Compound	Space group	Functional	Result	measured
MnCuLi3O5	C2/m	r2SCAN+U	E_form -1.80 eV/atom	-
K3NaCl4	Pm-3m	r2SCAN	magnetization M 0.00 μ_B/atom	-
ordered Cs0.2Na0.2Li0.6Cl	Pm	r2SCAN	static εr 5.7	-
BaS3	P-42_1m	HSE06	calculated electronic band gap 2.47 eV	BaS3 (P-421m): band gap = 2.51 eV (nanostructure, diffuse reflectance)
YPb3	Pm-3m	r2SCAN	total solar absorptance of a smooth, flat surface 25 %; negative of the ratio of the real to the imaginary part of the permittivity at 633 nm 0.88; optical reflectivity at a wavelength of 633 nm 74 %; luminous transmittance in daylight (10 nm film) 20 %	-
wurtzite InAs	-	HSE06+D3	volume per atom 27.4 Å^3/atom	InAs (F-43m): volume = 27.79 Å³/atom (diffraction)
Sn2ZnSrO6	P-31m	HSE06	E_form -1.90 eV/atom	-
PbLu2F8	C2/m	r2SCAN	mass per unit volume 8.27 g cm⁻³; cohesive energy 5.58 eV/atom	-
CaZr2N3	Immm	PBEsol	magnetization M 0.00 μ_B/atom	-
GaVTi	Cmcm	PBE	minimum plasma frequency over all directions 2.41 eV; ωp (maximum over directions) 2.74 eV; Fermi velocity (RMS average) 2.04 10⁵ m/s; product of bulk resistivity and electron mean free path 16.6 10⁻¹⁶ Ω m²; ρ0λ along the optimal transport axis 15.2 10⁻¹⁶ Ω m²; ρλ figure of merit along the least favorable axis 18.2 10⁻¹⁶ Ω m²	-
TiCdCu2Se4	I-42m	HSE06 with spin-orbit coupling	calculated electronic band gap 1.48 eV	-
PbPd6MgB	F-43m	r2SCAN	mass per unit volume 10.65 g cm⁻³; decomposition energy ΔEd (compound minus competing phases) 2 meV per atom; cohesive energy 4.37 eV/atom; total DOS at the Fermi energy 0.48 per eV per atom	-
BiLaOSe2	P4/nmm	r2SCAN+D4	E_form -1.94 eV/atom	-
Al5Li	Cmmm	r2SCAN	E_form -0.03 eV/atom	-
ZnPd2Li	Fm-3m	r2SCAN	intrinsic resistivity at 300 K 3.7 micro-ohm cm	-
BeYI	P-3m1	PBE	volume per atom 28.5 Å^3/atom	-